First-principles data

HfS<sub>2</sub> in #205 by PBE+D3(BJ) => atomic volume 20.3 Å^3/atom
CoNi<sub>2</sub>Si<sub>6</sub> in #71 by PET-OMat-S (machine-learned potential) => atomic volume 13.0 Å^3/atom
NbW<sub>2</sub>CN<sub>2</sub> in #187 by PBEsol => unit-cell parameter a 2.899 Å, c 8.510 Å, ρ<sub>calc</sub> 13.42 g/cm^3, mean NN distance 2.186 Å
Al<sub>4</sub>Hf<sub>2</sub>C<sub>5</sub> in #166 by PBEsol => atomic volume 11.7 Å^3/atom
Mn<sub>2</sub>HfTiO<sub>6</sub> in #146 by HSE06 => calculated band-gap energy 3.39 eV
W<sub>3</sub>TiSi<sub>5</sub> in #8 by TPSS => electronic density of states near the Fermi level (within about 0.2 eV) 0.388 states/eV per atom
NaV2O5 in Pmmn by PBE+U => maximum local spin moment 0.639 μB
GaS in R-3m by PBE+D3(BJ) => calculated band-gap energy 1.49 eV; vs measured: GaS (3-layer polytype, R-3m): band gap 2.55 eV (film, room-temperature photoluminescence)
ZrS2 in P-3m1, -2.25% biaxial strain in the (0001) plane, other dimensions held by r2SCAN => calculated lowest direct bandgap 1.690 eV
Mg<sub>2</sub>Zn<sub>2</sub>S<sub>3</sub>Se in #156, same cell size and shape as Cd<sub>2</sub>Zn<sub>2</sub>S<sub>3</sub>Se by PBEsol => bulk modulus B 52 GPa
Sn<sub>2</sub>GePb<sub>5</sub> in #156 by PBEsol => atomic volume 37.1 Å^3/atom
NaBiTi<sub>2</sub>O<sub>6</sub> in #12, biaxially strained by +2% in the (100) plane by LDA => electron band mass 1.62 m_0